Calculated properties

* cubic W (Im-3m, no. 229): r²SCAN volume 16.0 A^3/atom [experimental value: volume 15.85 Å³/atom (298 K, diffraction)]